First-principles data

We ran r²SCAN on Ga4NP2As (P3m1) (at 7.5 GPa) and found that its volume is 17.3 Å³ per atom. We ran WC on β-brass (CuZn) (Pm-3m) and found that its volume is 12.4 Å³ per atom. In the lab, it shows a volume of 12.77 Å³/atom (diffraction). When NaBaTiBiO6 (F-43m) (-1% biaxial strain in the (001) plane) is calculated with r²SCAN, the volume is 13.1 Å³ per atom. When A15 Nb3Pt (biaxially strained by -2% in the (110) plane) is calculated with r²SCAN, the volume is 16.9 Å³ per atom. Experiment gives unstrained Nb3Pt (Pm-3n) a volume of 17.16 Å³/atom (diffraction). When MoNi3 (Pmmn) is calculated with optB88-vdW, the volume is 11.9 Å³ per atom. In the lab, MoNi3 (Pmmn) shows a volume of 11.90 Å³/atom (diffraction). When UIrAl (P-62m) is calculated with PET-OMat-S (machine-learned potential), the volume is 18.8 Å³ per atom. We ran r²SCAN on Al4SnSiSe2 (I-4) and found that its volume is 25.1 Å³ per atom. When NaZnPbSb (F-43m) is calculated with r²SCAN, the volume is 27.1 Å³ per atom. When YScN2 (C2/m) is calculated with LDA, the volume is 12.5 Å³ per atom. We ran PET-OMat-S (machine-learned potential) on Fe7Ni (Cmmm) (biaxially strained by +1.2% in the (001) plane) and found that its volume is 11.6 Å³ per atom. When Au2GeTe3 (Imm2) is calculated with PET-OMat-S (machine-learned potential), the volume is 31.4 Å³ per atom. We ran TPSS on hexagonal zirconium(II) oxide (at 5 GPa) and found that its volume is 12.6 Å³ per atom. Measurements on ZrO (Fm-3m) at ambient pressure find a volume of 12.33 Å³/atom (diffraction). When Mg2Pt9Pd (P4/mmm) is calculated with HSE, the volume is 15.0 Å³ per atom. We ran GGA-PBEsol on Al2Te3 (aluminium telluride) (I41md) (+2.4% uniaxial deformation along [110]) and found that its volume is 34.5 Å³ per atom. We ran PET-OMat-S (machine-learned potential) on Ti5Co4Al (P4/mmm) (biaxially strained by -1% in the (110) plane) and found that its volume is 13.7 Å³ per atom. We ran vdW-DF3-opt1 on chalcopyrite copper aluminum sulfide and found that its volume is 18.2 Å³ per atom. In experiments on it, the volume is 18.38 Å³/atom (diffraction).